## HfTaSi (Fmmm)
DFT (PBE) results
average DOS within approximately ±0.2 eV of the Fermi level: 0.564 states/eV per atom
GH: 115.1 GPa
VRH-averaged elastic modulus E: 283.2 GPa

## Cs4Pb4Br11Cl (Pm)
DFT-LDA results
directionally averaged hole effective mass (harmonic mean): 1.296 mₑ
enthalpy of mixing ΔH_mix from the Pnma end members CsPbBr3 and CsPbCl3: 2.332 meV atom⁻¹

## Sb2Se2Te, sheet
SCAN results
VBM depth below vacuum: 5.74 eV

## Mn2GaAl (Pmmm), (110) surface, 8.7 Å film
DFT (PBE) results
DOS at EF: 0.826 states/eV per atom
max. atomic spin moment ms: 2.936 μB

## zinc germanium nitride (R3m), Zn-site Ga, 1 in 7
DFT (PBEsol) results
unit-cell parameter a: 3.209 Å
lattice parameter c: 15.65 Å
average distance from the impurity site to the 4 nearest atoms: 1.936 Å
relative change in volume per atom: 0.931 %

## Ga2SeS (R3m)
PBE+rVV10L results
computed minimum direct band gap: 1.079 eV

## TaNbC (P3m1), neutral Ta self-interstitial, 27-atom cell, from the pure elements
DFT (PBE) results
remark: doubtful: it includes the strain energy of another functional's geometry
ΔEf: 8.83 eV

## cadmium selenide (Fm-3m), (1 1 0) face, 8.0 Å film
PET-OMAD-S (machine-learned potential) results
surface energy γ: 0.53 J m⁻²

## antifluorite lithium oxide, neutral vacant O site, 48-atom cell
HSE06@PBE results
computed largest Eg near the Fermi energy: 3.438 eV
computed energy gap between occupied and unoccupied states: 3.088 eV
experimental value: undoped Li2O (Fm-3m): band gap 8.0 eV

## Si7C (R3)
DFT-LDA results
ΔE_mix vs. Ia-3 Si and Ia-3 C: 54.71 meV atom⁻¹

## MnFe3 (R-3m)
DFT (PBEsol) results
unit-cell parameter a: 7.886 Å
lattice parameter c: 2.389 Å
calculated density: 8.612 g/cc
mean distance to the closest neighbouring atom: 2.389 Å
mean nearest-neighbour (NN) distance of iron for a coordination number of 8: 2.406 Å

## CdHgZnS3 (P3m1), neutral vacant S site (next to 3 Cd and 1 Hg), under +2% of biaxial strain in the (0001) plane (on the ordered crystal's own axes), 24-atom cell, from the pure elements
PET-OMat-S (machine-learned potential) results
ΔEf: 1.69 eV

## ThRhAl (P31m)
DFT (r2SCAN) results
unit-cell parameter a: 7.163 Å
lattice parameter c: 4.157 Å

## FeNi2 (I4/mmm), Fe-site Cr, 1 in 9
DFT (PBEsol) results
remark: doubtful
substitutional energy: 0.13 eV

## alpha-cesium chloride (Pm-3m)
revPBE+D3 results
mean atomic volume: 38.7 Å³ per atom
experimental value: volume 35.04 Å³/atom (diffraction)

## α-germanium selenide, two-dimensional (2D) nanosheet, 2 layers
PBE0@PBE results
computed minimum direct band gap: 1.938 eV
experimental value: GeSe (Pnma): smallest direct gap 1.52 eV (nanostructure, 4 layers, diffuse reflectance)

## Ga2Ge2O7 (C2/c), (0 0 1) face, 13.9 Å film
HSE06@PBE results
computed minimum direct band gap: 4.471 eV

## α-cristobalite silica (P4_12_12), neutral O self-interstitial, 24-atom cell
HSE06@PBE results
computed largest Eg near the Fermi energy: 6.860 eV
computed energy gap between occupied and unoccupied states: 6.860 eV
experimental value: undoped SiO2 (amorphous, fused silica): band gap 8.9 eV

## zirconium disilicide (Cmcm)
DFT (PBEsol) results
unit-cell parameter a: 3.676 Å
unit-cell parameter b: 14.56 Å
lattice parameter c: 3.658 Å
calculated density: 5.000 g/cc
mean distance to the closest neighbouring atom: 2.568 Å
min. internuclear distance: 2.414 Å
experimental value: a = 3.72, b = 14.76, c = 3.67 Å (diffraction, on the paper's own axes), density 4.9 g/cm³ (C49, x-ray)

## BiS2 (C2/m), (001) surface, 22.0 Å film
PW91 results
VBM depth below vacuum: 5.15 eV

## Ti3Ni3BSi2 (P-62m)
MACE-MPA-0 (machine-learned potential) results
formation energy from the elements: -0.46 eV/atom

## BaTe2 (I4/mcm), neutral Te vacancy, 24-atom cell, Ba-rich
DFT (PBEsol) results
ΔEf: -1.07 eV

## CrNbSe4 (P2/m), sheet, 1 layer
DFT (PBE) results
remark: doubtful: it includes the strain energy of another functional's geometry
formation energy from the elements: -0.68 eV/atom

## SnSi4C3Ge2 (R3m), (11-20) surface, 7.0 Å film
SevenNet-0 (machine-learned potential) results
surface energy γ: 0.67 J m⁻²

## cubic calcium stannate
PW91 results
bulk modulus: 152 GPa
experimental value: CaSnO3 (Pnma): bulk modulus 163 GPa

## orthorhombic GeS (Pnma), sheet, 3 layers
DFT-LDA results
E_vac − E_CBM: 3.91 eV
experimental value: GeS (Pnma): electron affinity 4.11 eV (photoemission ionisation energy minus band gap)

## In4AlP2As3 (I-4m2), (1 0 0) face, 6.3 Å film
DFT (PBEsol) results
surface energy γ: 0.69 J m⁻²

## PbMgSe2 (R-3m), (11-20) surface, 6.1 Å film
PET-OMat-S (machine-learned potential) results
surface energy γ: 0.53 J m⁻²

## Cs2CrS2 (Ibam)
DFT (PBE) results
remark: doubtful: it includes the strain energy of another functional's geometry
formation energy from the elements: -1.07 eV/atom

## BAl2P2As (Imm2), (100) surface, 5.5 Å film
SCAN results
remark: doubtful: it includes the strain energy of another functional's geometry
surface energy γ: 1.09 J m⁻²

## Mg2CdHg2S5 (I-4m2)
DFT-LDA results
mean atomic volume: 23.5 Å³ per atom

## GST124 (R3m), neutral Ge self-interstitial, 28-atom cell
rev-vdW-DF2 results
max. displacement of host atoms: 0.362 Å